Calculated properties

r2SCAN run on LiTiRhSn (F-43m) finished: shear modulus (VRH average) = 65.26 GPa, E_VRH = 169.2 GPa, C11 = 193.4 GPa, C12 = 111.1 GPa, C44 = 88.88 GPa
PBEsol run on CoRu2Ag (P4/mmm), keeping the CoRu2Cu lattice (remark: doubtful) finished: magnetocrystalline anisotropy per atom (positive favours an easy axis over an easy plane) = -0.023 meV/atom, magnetocrystalline anisotropy energy density (positive for an easy axis) = -0.309 MJ/m³
PBEsol run on Mg3Y4Ag (P4/mmm) finished: density of states within about 0.2 eV of the Fermi energy = 1.052 states/eV per atom
HLE17 run on HfMoZr4N6 (Pm) finished: density of states within about 0.4 eV of the Fermi energy = 0.363 states/eV per atom
r2SCAN+rVV10 run on NiCu4Al2 (R-3m), +2.4% uniaxial strain along [11-20] finished: density of states within about 0.2 eV of the Fermi energy = 0.355 states/eV per atom, strain energy per atom = 2.116 meV/atom, σ (uniaxial, tension positive) = 2.530 GPa
r2SCAN run on Al2Au2Sn (P3m1), keeping the Ga2Au2Sn lattice finished: calculated energy gap = 0.00 eV
HSE12 run on WCo2Zn (P4/mmm) finished: bulk elastic modulus = 233 GPa
PBEsol run on CoNiAl2 (Fm-3m), keeping the NiAgAl2 lattice finished: net magnetic moment μ = 0.21 Bohr magnetons per atom
MACE-MPA-0 (machine-learned potential) run on LiTiPtGa (F-43m) (remark: without LO-TO splitting) finished: top zone-centre optical mode = 402 cm⁻¹
OFR2 run on IrSn (Pm-3m) finished: cell volume per atom = 17.2 Å³ per atom; vs observed: IrSn (P63/mmc): volume = 19.05 Å³/atom (diffraction)
PET-OMat-S (machine-learned potential) run on Mg2Fe3Ga (R-3m) finished: cell volume per atom = 14.7 Å³ per atom
PBEsol run on MgCdHg2Se4 (I-42m), +2% equibiaxial strain in (110) (remark: doubtful: the gap is so narrow that the bands may be crossed or inverted) finished: calculated minimum direct energy gap = 0.033 eV
r2SCAN+rVV10 run on URuB4 (Cmmm), uniaxial strain ∥ [001]: +2% finished: density of states within about 0.4 eV of the Fermi energy = 0.842 states/eV per atom, strain energy per atom = 4.604 meV/atom, σ (uniaxial, tension positive) = 7.118 GPa
PBEsol run on Al2GeSe (I-42d) finished: C13 = 45.66 GPa, C33 = 91.41 GPa, C44 = 38.90 GPa, Voigt-Reuss-Hill Poisson ratio ν_VRH = 0.284, isotropic aggregate V_P = 5.303 km/s, shear sound speed (polycrystalline) = 2.912 km/s
HSE06+D3(BJ) run on HfSe2 (P63/mmc) finished: calculated minimum direct energy gap = 1.366 eV, energy relative to the Pnma phase = 36.75 meV/atom; vs observed: HfSe2 (1T, P-3m1): smallest direct gap = 2.02 eV (reflectivity)
HSE06 run on Cu3CS4 (I-42m), uniaxial strain ∥ [001]: +0.5% finished: calculated energy gap = 0.00 eV
LDA run on Ta3B2 (P4/mbm) finished: density of states within about 0.2 eV of the Fermi energy = 0.269 states/eV per atom
EAM (force field) run on TaTi5Fe2 (P-4m2) (remark: doubtful: the cell is unstable against strain in DFT) finished: C44 = 21.84 GPa, Voigt-Reuss-Hill Poisson ratio ν_VRH = 0.354, isotropic aggregate V_P = 5.343 km/s, shear sound speed (polycrystalline) = 2.537 km/s, elastic-constant Debye temperature T_D = 335.1 K
HSE06 run on BiVSe4 (Pnna) finished: calculated energy gap = 0.00 eV
HSE12s run on GaO (gallium monoxide) (Imm2) finished: calculated minimum direct energy gap = 2.915 eV
GFN1-xTB (tight binding) run on Pb4SSeTe2 (Imma), 62% unlike-species pairs, Imma ordering finished: cell volume per atom = 27.5 Å³ per atom
LDA run on Bi2OS2 (P4/nmm) finished: calculated minimum direct energy gap = 0.817 eV; vs observed: optical gap = 0.99 eV (from a Tauc plot that assumes a direct transition, at an unstated temperature, by diffuse reflectance, on a powder)
LDA run on D022 niobium trialuminide (I4/mmm) finished: density of states within about 0.2 eV of the Fermi energy = 0.160 states/eV per atom, mean carrier speed at the Fermi energy = 2.960 10⁵ m/s
rev-vdW-DF2 run on ordered Mo0.75W0.25Te2 (Imm2), uniaxial strain ∥ [100]: -2.4% finished: calculated energy gap = 0.69 eV